B20 MnSi (space group P213) / GGA-PBE / unit-cell parameter a 4.519 Å; vs experiment: a = 4.558 Å (B20, powder, 298 K, XRD Rietveld refinement)
Na2CdGe2Se6 (space group Cc) / BEEF-vdW / unit-cell parameter a 7.760 Å / length of lattice vector b 13.494 Å / cell length c 12.456 Å / angle between the a and c axes 98.40 deg
NaCl-type thorium monosulfide / r²SCAN / unit-cell parameter a 5.723 Å; vs experiment: a = 5.685 Å (NaCl type, 298 K)
monoclinic strontium aluminate / LAK / unit-cell parameter a 5.188 Å / length of lattice vector b 8.853 Å / cell length c 8.486 Å / angle between the a and c axes 93.46 deg; vs experiment: a = 8.444, b = 8.822, c = 5.16 Å (298 K, powder diffraction, on the paper's own axes)
P2Se5 (space group P21/c) / BEEF-vdW / unit-cell parameter a 7.287 Å / length of lattice vector b 22.242 Å / cell length c 6.286 Å / angle between the a and c axes 114.71 deg
K$_2$Mn(SO$_4$)$_2$·2H$_2$O (space group P-1, No. 2) / optB86b-vdW / unit-cell parameter a 6.512 Å / length of lattice vector b 7.267 Å / cell length c 10.704 Å / unit-cell parameter α 72.76 deg / angle between the a and c axes 74.28 deg / interaxial angle gamma 70.37 deg
YLF (YLF) / MS2 / unit-cell parameter a 5.157 Å / cell length c 10.736 Å; vs experiment: a = 5.175, c = 10.74 Å (scheelite type)
Re$_3$B (space group Cmcm, No. 63) / RPBE / unit-cell parameter a 2.916 Å / length of lattice vector b 9.430 Å / cell length c 7.362 Å; vs experiment: a = 2.89, b = 9.313, c = 7.258 Å (diffraction, on the paper's own axes)
γ-silver tungstate (space group Fd-3m, No. 227) / r2SCAN+D4 / unit-cell parameter a 9.305 Å; vs experiment: a = 9.335 Å (powder X-ray diffraction)
C15 GdPt$_2$ / optB86b-vdW / unit-cell parameter a 7.674 Å; vs experiment: a = 7.577 Å (C15 Cu2Mg type)
cubic SrF2 (space group Fm-3m) / r2SCAN-L / unit-cell parameter a 5.792 Å; vs experiment: a = 5.8 Å
orthorhombic silver chromate / GGA-PBEsol / unit-cell parameter a 9.912 Å / length of lattice vector b 6.874 Å / cell length c 5.489 Å; vs experiment: a = 10.063, b = 7.029, c = 5.54 Å (diffraction, on the paper's own axes)
boron antimonide (space group F-43m, No. 216) / optB86b-vdW / unit-cell parameter a 5.257 Å
antigorite m = 17 (Mg$_{48}$Si$_{34}$O$_{85}$(OH)$_{62}$) / revPBE / unit-cell parameter a 7.620 Å / length of lattice vector b 9.410 Å / cell length c 44.265 Å / angle between the a and c axes 91.51 deg
Dy$_4$GaSbS$_9$ (space group Aea2, No. 41) / vdW-DF2 / unit-cell parameter a 13.876 Å / length of lattice vector b 14.284 Å / cell length c 14.514 Å; vs experiment: a = 13.476, b = 13.81, c = 14.011 Å (293 K, diffraction, on the paper's own axes)
Ru2TiSi (space group Fm-3m) / OFR2 / unit-cell parameter a 5.945 Å; vs experiment: a = 5.96 Å (L2_1, powder, XRD Rietveld refinement)
K$_2$AgVS$_4$ (space group Fddd, No. 70) / B3LYP / unit-cell parameter a 5.977 Å / length of lattice vector b 13.457 Å / cell length c 22.835 Å; vs experiment: a = 5.807, b = 12.939, c = 22.296 Å (diffraction, on the paper's own axes)
CsCl-type TiFe / PBE+D3 / unit-cell parameter a 2.919 Å; vs experiment: a = 2.97 Å (ordered bcc)
LaTi$_2$Al$_{20}$ (space group Fd-3m, No. 227) / r2SCANh / unit-cell parameter a 14.636 Å; vs experiment: a = 14.771 Å (298 K, diffraction)
LuNi2B2C (space group I4/mmm) / r2SCAN+D3 / unit-cell parameter a 3.425 Å / cell length c 10.508 Å; vs experiment: a = 3.462 Å (298 K)
Pb3(B3O7)(NO3) (space group Pnma) / revPBE+D3 (remark: D3 may have made this false) / unit-cell parameter a 10.436 Å / length of lattice vector b 8.092 Å / cell length c 11.185 Å; vs experiment: a = 10.348, b = 7.891, c = 11.212 Å (293 K, diffraction, on the paper's own axes)
sodium triborate (space group P2$_1$/c, No. 14) / RPBE / unit-cell parameter a 9.504 Å / length of lattice vector b 11.179 Å / cell length c 12.378 Å / angle between the a and c axes 91.81 deg
ZrS3 (space group P21/m) / revTPSS (remark: it relaxed far from the starting structure) / unit-cell parameter a 5.176 Å / length of lattice vector b 3.627 Å / cell length c 10.428 Å / angle between the a and c axes 96.52 deg; vs experiment: a = 5.124, b = 3.624, c = 8.98 Å (diffraction, on the paper's own axes)
antimony selenoiodide (space group Pnma, No. 62) / r2SCAN-L / unit-cell parameter a 9.033 Å / length of lattice vector b 4.171 Å / cell length c 10.820 Å; vs experiment: a = 8.708, b = 4.131, c = 10.422 Å (on the paper's own axes)
terbium vanadate (space group I4$_1$/amd, No. 141) / revPBE / unit-cell parameter a 7.287 Å / cell length c 6.362 Å; vs experiment: a = 7.179, c = 6.324 Å (zircon)
geversite (platinum diantimonide) / LDA / unit-cell parameter a 6.421 Å; vs experiment: a = 6.44 Å
hauerite (manganese disulfide) / vdW-DF-cx / unit-cell parameter a 5.468 Å; vs experiment: a = 6.101 Å (pyrite, 301 K, X-ray diffraction)
Ba$_2$SmInTe$_5$ (space group Cmc2$_1$, No. 36) / revPBE / unit-cell parameter a 4.643 Å / length of lattice vector b 21.020 Å / cell length c 14.480 Å; vs experiment: a = 4.535, b = 20.151, c = 14.086 Å (153 K, diffraction, on the paper's own axes)
sodium hydride (space group Fm-3m, No. 225) / HSEsol / unit-cell parameter a 4.778 Å; vs experiment: a = 4.883 Å (298 K, synchrotron powder diffraction)
CsCl-type nitinol / BEEF-vdW / unit-cell parameter a 3.019 Å; vs experiment: a = 3.015 Å
ZnSO$_4$·7H$_2$O (space group P2$_1$2$_1$2$_1$, No. 19) / vdW-DF-cx / unit-cell parameter a 6.690 Å / length of lattice vector b 11.839 Å / cell length c 12.021 Å
thallium(III) oxide (space group Ia-3, No. 206) / revTPSS / unit-cell parameter a 10.660 Å; vs experiment: a = 10.52 Å (avicennite, bixbyite type)